When the (112̄0) surface of Cd₂SSe in P3m1 (8.6 Å thick film) is calculated with HSEsol, the calculated minimum direct band gap is 2.539 eV.

When the (112̄0) surface of ScH₂Cl in P6/mmm (7.1 Å thick film) is calculated with r2SCAN meta-GGA, the calculated minimum direct band gap is 1.506 eV.

We ran r2SCAN meta-GGA on the (0001) surface of InGaO₃ in R3̄ (14.1 Å thick film) and found that its calculated minimum direct band gap is 2.352 eV. Experiment gives bulk InGaO3 (β-Ga2O3 type, C2/m) a band gap of 3.3 eV (approximate).

We ran HSE06@PBE on the (111) surface of fluorite CdF₂ (12.5 Å thick film) and found that its calculated minimum direct band gap is 5.478 eV. Measurements on bulk CdF2 (Fm-3m) find a smallest direct gap of 8.4 eV.